Computed values

TiRu (space group Pm-3m), constrained to the ZrRu lattice / LDA / electronic DOS in a window of about ±0.2 eV centered on the Fermi energy 0.298 states/eV per atom
Mn2CoNiSb2 (space group R3m), under 3 GPa / PW91 / electronic DOS in a window of about ±0.2 eV centered on the Fermi energy 0.352 states/eV per atom / spin polarization P close to the Fermi level 95.34 % / largest local magnetic moment (spin contribution) 3.402 μ_B
Hf2Ta3C5 (space group R-3m) / PBEsol / electronic DOS in a window of about ±0.2 eV centered on the Fermi energy 0.255 states/eV per atom
hexagonal WC (space group P-6m2), on the lattice of WN / PBEsol / electronic DOS in a window of about ±0.2 eV centered on the Fermi energy 0.131 states/eV per atom / Voigt–Reuss–Hill shear modulus 316.8 GPa / modulus of elasticity (Hill average) 769.5 GPa / stiffness matrix element C11 833.9 GPa / stiffness matrix element C12 287.1 GPa / stiffness matrix element C13 206.7 GPa; vs measured: unstrained WC (P-6m2): shear modulus = 262 GPa (298 K), C11 = 720 GPa (single crystal, ultrasonic pulse-echo), C12 = 254 GPa (single crystal, ultrasonic pulse-echo), C13 = 267 GPa (single crystal); unstrained WC (hexagonal, P-6m2): Young's modulus = 720 GPa
ferrous chloride, two-dimensional (2D) nanosheet / PBE / electronic DOS in a window of about ±0.2 eV centered on the Fermi energy 0.822 states/eV per atom / spin polarization P close to the Fermi level -100 % / mean 2D Young's modulus 35.21 N/m / largest local magnetic moment (spin contribution) 3.442 μ_B
AgPbN (space group P63mc) / PBEsol (remark: doubtful) / electronic DOS in a window of about ±0.2 eV centered on the Fermi energy 0.126 states/eV per atom
Co3Ni (space group Pm-3m) / PBEsol / electronic DOS in a window of about ±0.2 eV centered on the Fermi energy 1.088 states/eV per atom / mean Fermi speed 2.905 10⁵ m/s / spin polarization P close to the Fermi level -72.20 % / largest local magnetic moment (spin contribution) 1.648 μ_B / total energy with respect to the P2/m structure 12.92 meV atom⁻¹
tantalum disulfide, two-dimensional (2D) nanosheet / BLYP / electronic DOS in a window of about ±0.2 eV centered on the Fermi energy 0.806 states/eV per atom
B2 TiRh (space group Pm-3m) / r2SCAN / electronic DOS in a window of about ±0.2 eV centered on the Fermi energy 1.384 states/eV per atom / mean Fermi speed 3.616 10⁵ m/s
LaMnFeGe2 (space group I-4m2) / PBE (remark: doubtful) / electronic DOS in a window of about ±0.2 eV centered on the Fermi energy 0.499 states/eV per atom / spin polarization P close to the Fermi level 22.91 %
Ru2AsTe (space group Pmm2) / r2SCAN / electronic DOS in a window of about ±0.2 eV centered on the Fermi energy 0.433 states/eV per atom / mean Fermi speed 3.990 10⁵ m/s
Pt6InBi (space group P4/mmm) / PBE / electronic DOS in a window of about ±0.2 eV centered on the Fermi energy 0.441 states/eV per atom
WSnSe4 (space group P-6m2) / rev-vdW-DF2 / electronic DOS in a window of about ±0.2 eV centered on the Fermi energy 0.331 states/eV per atom / Voigt–Reuss–Hill shear modulus 16.60 GPa / modulus of elasticity (Hill average) 43.49 GPa / stiffness matrix element C11 111.1 GPa / stiffness matrix element C12 26.65 GPa / stiffness matrix element C13 20.25 GPa
SnWTe4 (space group P-6m2), (0001) in-plane biaxial strain of -1.5% / LDA / electronic DOS in a window of about ±0.2 eV centered on the Fermi energy 0.406 states/eV per atom
ReWS2Se2 (space group P3m1) / LDA / electronic DOS in a window of about ±0.2 eV centered on the Fermi energy 0.482 states/eV per atom
NiAs-type chromium antimonide (space group P63/mmc), under 7.5 GPa / PBE / electronic DOS in a window of about ±0.2 eV centered on the Fermi energy 0.566 states/eV per atom / spin polarization P close to the Fermi level 19.58 % / largest local magnetic moment (spin contribution) 2.284 μ_B; vs measured: CrSb (B8_1 (NiAs type), P63/mmc) at ambient pressure: ordered moment = 2.7 μB (for Cr, given as 2S, below Neel point, neutron diffraction)